Computed values

Task: estimate the an optimally tuned hybrid with spin-orbit coupling result for NaCa3AlAs2Se2 (P2/m).
Answer: calculated band gap E$_{g}$ 2.0 eV

Q: What does DFT-HSE06 give for tetragonal Cs$_{3}$B$_{11}$CH$_{2}$ (I4mm)?
A: The calculated band gap E$_{g}$ is 0.5 eV.

Q: What does r²SCAN+rVV10 give for cubic K$_{3}$BiO$_{3}$ (I-43m)?
A: The calculated band gap E$_{g}$ is 3.3 eV.

Q: What does DFT-HSE06 give for trigonal Li$_{2}$CaO$_{2}$ (P-3m1)?
A: The calculated band gap E$_{g}$ is 6.4 eV.

Task: estimate the DFT-r2SCAN result for monoclinic NaNb$_{8}$C$_{6}$As$_{4}$ (Pm).
Answer: calculated band gap E$_{g}$ 0.0 eV

Task: estimate the DFT-HSE06 result for KNbMo2Se6 (P-62m).
Answer: calculated band gap E$_{g}$ 1.4 eV

Q: What does DFT-HSE06 give for cubic CdIn$_{3}$SbTe$_{4}$ (Pa-3)?
A: The calculated band gap E$_{g}$ is 1.2 eV.

Task: estimate the DFT-r2SCAN result for ThHf2O6 (P21/c).
Answer: calculated band gap E$_{g}$ 4.8 eV

Task: estimate the DFT-r2SCAN result for ZnAl2P2S (P3m1).
Answer: calculated band gap E$_{g}$ 2.2 eV

Task: estimate the DFT-HSE06 result for orthorhombic Ca$_{4}$Bi$_{6}$O$_{13}$ (Amm2).
Answer: calculated band gap E$_{g}$ 3.0 eV
Experiment gives it a band gap of 2.82 eV (powder, diffuse reflectance).

Q: What does DFT-r2SCAN give for ScNi (Cmcm)?
A: The calculated band gap E$_{g}$ is 0.0 eV.

Task: estimate the DFT-PBEsol result for Zr6AgAu2 (Fmmm).
Answer: calculated band gap E$_{g}$ 0.0 eV

Task: estimate the DFT-HSE06 result for tetragonal BaAgZnAlTe$_{4}$ (I-4).
Answer: calculated band gap E$_{g}$ 1.0 eV

Task: estimate the DFT-r2SCAN result for orthorhombic Ba$_{3}$ZnO (Pnma).
Answer: calculated band gap E$_{g}$ 0.0 eV

Task: estimate the DFT-HSE06 result for PbSm2ZrO7 (Imma) (remark: 4f levels left out).
Answer: calculated band gap E$_{g}$ 3.4 eV

Q: What does DFT-HSE06 give for triclinic Ag$_{5}$CuV$_{2}$O$_{8}$ (P1)?
A: The calculated band gap E$_{g}$ is 1.9 eV.

Q: What does DFT-HSE06 give for trigonal CsNaTl$_{6}$Sr$_{12}$O$_{16}$ (P3m1)?
A: The calculated band gap E$_{g}$ is 2.8 eV.

Task: estimate the DD-r²SCANH with spin-orbit coupling result for monoclinic K$_{2}$ZnZrSeS$_{3}$ (Cm).
Answer: calculated band gap E$_{g}$ 2.3 eV

Q: What does r²SCAN+rVV10 give for orthorhombic LiZn$_{6}$AlO$_{8}$ (Pmn2$_{1}$)?
A: The calculated band gap E$_{g}$ is 1.8 eV.

Q: What does DFT-r2SCAN give for tetragonal SrIr$_{4}$Al$_{2}$Si$_{2}$ (P4/mmm)?
A: The calculated band gap E$_{g}$ is 0.0 eV.

Q: What does DFT-HSE06 give for delafossite AgScO$_{2}$ (R-3m)?
A: The calculated band gap E$_{g}$ is 3.5 eV.
In the lab, AgScO2 (R-3m) shows an optical gap of 3.8 eV (powder, diffuse reflectance).

Q: What does DFT-HSE06 give for monoclinic Pb$_{2}$MoO$_{5}$ (C2/m)?
A: The calculated band gap E$_{g}$ is 3.8 eV.
Measurements on it find a band gap of 4.25 eV (single crystal, optical absorption edge).

Task: estimate the DFT-HSE06 result for cubic MgBeAlF$_{7}$ (P2$_{1}$3).
Answer: calculated band gap E$_{g}$ 9.5 eV

Q: What does r²SCANh give for Cs2Cd2O3 (P21/c)?
A: The calculated band gap E$_{g}$ is 2.0 eV.

Task: estimate the DFT-HSE06 result for orthorhombic MgZnBe$_{2}$Te$_{4}$ (C222$_{1}$).
Answer: calculated band gap E$_{g}$ 2.7 eV

Q: What does r²SCAN+rVV10 give for tetragonal BaSrSb (I4/mmm)?
A: The calculated band gap E$_{g}$ is 0.0 eV.

Task: estimate the DFT-HSE06 result for K2SrSnO4 (I-4).
Answer: calculated band gap E$_{g}$ 4.1 eV

Q: What does DD-r²SCANH with spin-orbit coupling give for ZnGa2SnN4 (Pmn21)?
A: The calculated band gap E$_{g}$ is 2.4 eV.

Q: What does DFT-HSE06 give for orthorhombic K$_{2}$TiO$_{2}$(O$_{2}$) (Pbcn)?
A: The calculated band gap E$_{g}$ is 5.0 eV.

Q: What does DFT-HSE06 give for monoclinic Ca$_{8}$As$_{2}$S$_{5}$ (P2$_{1}$/c)?
A: The calculated band gap E$_{g}$ is 1.9 eV.

Q: What does DFT-HSE06 give for monoclinic SrFeO$_{4}$ (P2$_{1}$/c)?
A: The calculated band gap E$_{g}$ is 3.1 eV.

Task: estimate the DFT-HSE06 result for orthorhombic SrCa$_{3}$Cu$_{4}$N$_{4}$ (Imm2).
Answer: calculated band gap E$_{g}$ 0.7 eV